* ScPtSb in F4̄3m, lattice parameters set to YPtSb values: PBEsol lowest zone-centre optic mode frequency (negative when imaginary) 123.3 1/cm
* In₄Se₃S in P3m1: PBE+D2 calculated electronic band gap 0.38 eV
* 1T-platinum(IV) selenide, ε_biax = -2.25% in the (0001) plane, all other strains zero: PBE+D3(BJ) DOS near E_F (about ±0.2 eV) 0.246 states/eV per atom, average Fermi velocity 4.906 10⁵ m/s, strain energy 16.83 meV/atom, average in-plane stress (tensile positive) -6.253 GPa
* HFeO₂ in Pmn2₁: PBE (remark: doubtful: it includes the strain energy of another functional's geometry) energy relative to the Pnma phase -7.89 meV/atom
* Ga4Se3S in P3m1: PBE+D3(BJ) volume 23.8 Å³ per atom
* Li₄ClI₃ in P3m1: LDA lowest zone-centre optic mode frequency (negative when imaginary) 28.14 1/cm
* BiSbSe₃ in R3m, under an applied pressure of 2 GPa: vdW-DF-cx DOS near E_F (about ±0.2 eV) 0.217 states/eV per atom
* Sc₃AlN₄ in P6̄m2: PBEsol volume 12.4 Å³ per atom
* Zr2GeSiO8 in I-4: PBEsol unit cell dimension a 4.805 Å, c lattice constant 10.50 Å, ρ 5.631 g cm⁻³, average nearest-neighbor distance 1.790 Å
* LiAgSe in P4/nmm, (001) biaxial strain, ε = +1%: PBEsol volume 17.4 Å³ per atom
* SnGe in C2/m, (001) biaxial strain, ε = +1.5%: PET-OMAD-S (machine-learned potential) strain energy 3.132 meV/atom, average in-plane stress (tensile positive) 1.450 GPa
* L12 TiPd₃: LDA volume 14.1 Å³ per atom; vs expt.: volume 13.94 Å³/atom (diffraction)
* GeS2, sheet, +1.6% biaxial strain in its plane: PBEsol ionization energy 5.73 eV
* HfPtS₄, ultrathin sheet, in-plane strain: +1%, biaxial: PBE calculated electronic band gap 0.88 eV
* RuFe in Cm, (001) biaxial strain, ε = -0.5%: PBEsol (remark: doubtful) volume 11.7 Å³ per atom
* BiVO₄ (bismuth orthovanadate) in Cmmm: PBE+U (remark: doubtful: the gap is so narrow that the bands may be inverted) effective mass of electrons 0.48 m_e
* ZnHgSeTe in Pmm2, (100) biaxial strain, ε = +0.5%: Stillinger-Weber (force field) (remark: without LO-TO splitting) top zone-centre optical mode 302 1/cm
* TaW₃Se₈ in Pmm2, (010) biaxial strain, ε = +3%: PBE+D3(BJ) volume 21.2 Å³ per atom
* WVSe4 in P21/c, spins alternating (001) planes: r2SCAN+rVV10 DOS near E_F (about ±0.4 eV) 0.535 states/eV per atom, largest on-site spin moment 1.476 μ_B
* Pb₂SnTiO₆ in P4mm: SevenNet-l3i5+D3(BJ) (machine-learned potential) formation energy -1.92 eV atom⁻¹
* TiW₂CN₂ in P3m1, under an applied pressure of 2 GPa: PBEsol DOS near E_F (about ±0.4 eV) 0.487 states/eV per atom
* CsCl-type lead monotelluride: WC DOS near E_F (about ±0.4 eV) 0.565 states/eV per atom, total energy with respect to the NaCl-type structure 188.2 meV/atom
* hcp cobalt metal: LDA net magnetization 1.50 μB/atom; vs expt.: saturation moment per atom 1.72 μB (single crystal, Magnetization curves down to 2.4 K)
* HfNiGe in F4̄3m, (001) biaxial strain, ε = +1%: PBE strain energy 2.679 meV/atom, average in-plane stress (tensile positive) 2.627 GPa